{"compound": "AlGa₂In₂Sb₅", "space_group": "C222₁", "system": "(001) in-plane biaxial strain of -0.5%", "method": "DFT-PBEsol", "energy relative to the unstrained cell [meV/atom]": 0.388, "mean in-plane stress, positive in tension [GPa]": -0.366}
{"compound": "Sr3V2Se7", "space_group": "I4/mmm", "method": "PBEsol+SOC", "magnetic moment [μB/atom]": 0.2}
{"compound": "SnBa₄Ge₃O₁₂", "space_group": "P1", "system": "(001) in-plane biaxial strain of +1%", "method": "PET-OMAD-S (machine-learned potential)", "volume [Å³/atom]": 17}
{"compound": "Cs4WO5", "space_group": "I4", "method": "DFT-r2SCAN", "formation energy [eV/atom]": -2.1}
{"compound": "NiCo₂Ru", "space_group": "Cm", "system": "(010) in-plane biaxial strain of +1.5%", "method": "PET-OMat-S (machine-learned potential)", "volume [Å³/atom]": 12}
{"compound": "Mg2Al2S3Te2", "space_group": "P-3m1", "method": "BEEF-vdW", "volume [Å³/atom]": 25}
{"compound": "GaCu₃", "space_group": "Fm3̄m", "method": "PET-MAD-S 1.6 (machine-learned potential)", "formation energy [eV/atom]": -0.1}
{"compound": "YZnPb", "space_group": "P63/mmc", "system": "-2.25% biaxial strain in the (11-20) plane, other dimensions held", "method": "DFT-HSE06", "theoretical band gap [eV]": 0.0}
{"compound": "AlCo₂Mn", "space_group": "Pm3̄m", "method": "mBEEF", "magnetic moment [μB/atom]": 1.2, "observed": "AlCo2Mn (B2, Pm-3m): saturation moment per atom 0.72 μB (film, 298 K, Brillouin light scattering)"}
{"compound": "GaIn₃TeS₃", "space_group": "Pm", "system": "(001) in-plane biaxial strain of -1%", "method": "DFT-HSE06", "theoretical band gap [eV]": 1.7}
{"compound": "AlPt₂Pd₂", "space_group": "I4/mmm", "method": "DFT-HSE06", "theoretical band gap [eV]": 0.0}
{"compound": "Zn₄S₂SeTe", "space_group": "C2", "method": "DFT-HSE06", "density [g/cm³]": 4.849, "mean distance to the nearest neighbour [Å]": 2.411}
{"compound": "NiAs-type BaO", "space_group": "P63/mmc", "method": "TASK", "theoretical smallest direct gap [eV]": 3.906, "observed": "BaO (NaCl type, Fm-3m): smallest direct gap 3.98 eV (single crystal, 2 K, direct gap at X point)"}
{"compound": "Zn₂Cu₂Pd", "space_group": "R3̄m", "method": "optB88-vdW", "volume [Å³/atom]": 14}
{"compound": "CuSrO₂", "space_group": "Cmcm", "system": "uniaxial strain ε = +2% along [010]", "method": "DFT-r2SCAN", "lattice constant a [Å]": 3.362, "lattice constant b [Å]": 11.52, "lattice constant c [Å]": 5.596, "density [g/cm³]": 5.612, "mean distance to the nearest neighbour [Å]": 2.108, "shortest distance from O to its first shell of neighbours [Å]": 1.939, "observed": "CuSrO2 (orthorhombic zigzag-chain, Cmcm): a = 3.577, b = 16.342, c = 3.918 Å (single crystal, Cmcm setting, on the paper's own axes); unstrained CuSrO2 (Cmcm): density 5.32 g/cm³ (single crystal, X-ray density)"}
{"compound": "SnPb₆S₃Se₄", "space_group": "Cm", "method": "DFT-PBEsol", "theoretical band gap [eV]": 0.0}
{"compound": "AlGa₄In₂Sb₇", "space_group": "R3m", "method": "PET-MAD-S 1.6 (machine-learned potential)", "shear modulus (Hill average) [GPa]": 24.84, "Young's modulus (Hill average) [GPa]": 63.14, "elastic constant C11 [GPa]": 83.00, "elastic constant C12 [GPa]": 28.47, "elastic constant C13 [GPa]": 24.42, "elastic constant C33 [GPa]": 92.54}
{"compound": "PICl6", "space_group": "P-421m", "method": "HSE06+D3", "onset of strong absorption (10 per μm) [eV]": 4.731, "reflectance at 589 nm [%]": 8.572, "refractive index at 589 nm": 1.828, "extinction coefficient at 589 nm": 0.000, "refractive index at 193 nm": 1.596, "extinction coefficient at 193 nm": 0.309}
{"compound": "MoAl12", "space_group": "Im-3", "method": "PBEsol+DMFT", "largest lasting moment of a d shell in the paramagnet [μB]": 0.058, "largest instantaneous moment of a d shell [μB]": 1.694, "mass enhancement of the quasiparticles": 1.015}
{"compound": "CaSrSe₄", "space_group": "C2/m", "method": "DFT-PBEsol", "formation energy [eV/atom]": -1.3}
{"compound": "ScYN₂", "space_group": "R3̄m", "method": "DFT-r2SCAN", "remark": "without LO-TO splitting", "highest zone-center phonon [cm-1]": 604}
{"compound": "CSi₅", "space_group": "R32", "system": "(0001) in-plane biaxial strain of +1%", "method": "Tersoff (force field)", "volume [Å³/atom]": 16}
{"compound": "AlRu₆Ni", "space_group": "P4/mmm", "system": "cell parameters taken from NiCu₆Al", "method": "DFT-HSE06", "density of states within about 0.2 eV of the Fermi level [states/eV per atom]": 0.859}
{"compound": "triiron silicide (Fe₃Si)", "space_group": "Fm3̄m", "method": "DFT-r2SCAN", "density [g/cm³]": 7.316, "mean distance to the nearest neighbour [Å]": 2.434, "lattice constant a [Å]": 5.621, "mean distance from the Fe site to its 8 nearest neighbours [Å]": 2.434, "observed": "density 7.191 g/cm³ (single crystal, 293 K), a = 5.64 Å"}
{"compound": "chalcopyrite AgGaSe2", "space_group": "I-42d", "system": "+3.38% shear strain between [001] and [110]", "method": "WC", "theoretical smallest direct gap [eV]": 0.387, "observed": "unstrained AgGaSe2 (I-42d): band gap 1.76 eV (single crystal, 295 K, optical absorption edge)"}
{"compound": "Zn₄Ag₄Li", "space_group": "I4/mmm", "method": "HISS", "density of states within about 0.2 eV of the Fermi level [states/eV per atom]": 0.216}
{"compound": "C6H8N2O2", "space_group": "P21/c", "method": "optB88-vdW", "theoretical band gap [eV]": 2.3}
{"compound": "CuAgRb₂Te₂", "space_group": "P6̄m2", "system": "cell parameters taken from K₂AgCuTe₂", "method": "DFT-r2SCAN", "elastic constant C13 [GPa]": 22.06, "elastic constant C33 [GPa]": 40.19, "elastic constant C44 [GPa]": 20.24, "Poisson's ratio (Hill average)": 0.270, "longitudinal speed of sound in a polycrystal [km/s]": 3.487, "transverse speed of sound in a polycrystal [km/s]": 1.959}
{"compound": "PdPtIr₃", "space_group": "R3m", "system": "external pressure of 2.5 GPa", "method": "SevenNet-l3i5 (machine-learned potential)", "volume [Å³/atom]": 15}
{"compound": "sulfur(IV) oxide (SO₂)", "space_group": "P2₁", "system": "external pressure of 0.5 GPa", "method": "HSE06+D3", "lattice constant a [Å]": 4.018, "lattice constant b [Å]": 4.359, "lattice constant c [Å]": 6.392, "density [g/cm³]": 1.944, "mean distance to the nearest neighbour [Å]": 1.423, "shortest distance from O to its first shell of neighbours [Å]": 1.423, "observed": "SO2 (phase not stated) at ambient pressure: density 1.928 g/cm³ (82 K)"}
{"compound": "Cd₅OTe₄", "space_group": "I4̄m2", "system": "external pressure of 0.5 GPa", "method": "DFT-r2SCAN", "change in volume [%]": -1.021}
{"compound": "NaCl-type mercury(II) selenide", "method": "PET-MAD-S 1.6 (machine-learned potential)", "volume [Å³/atom]": 24, "observed": "HgSe (F-43m): volume 28.07 Å³/atom (diffraction)"}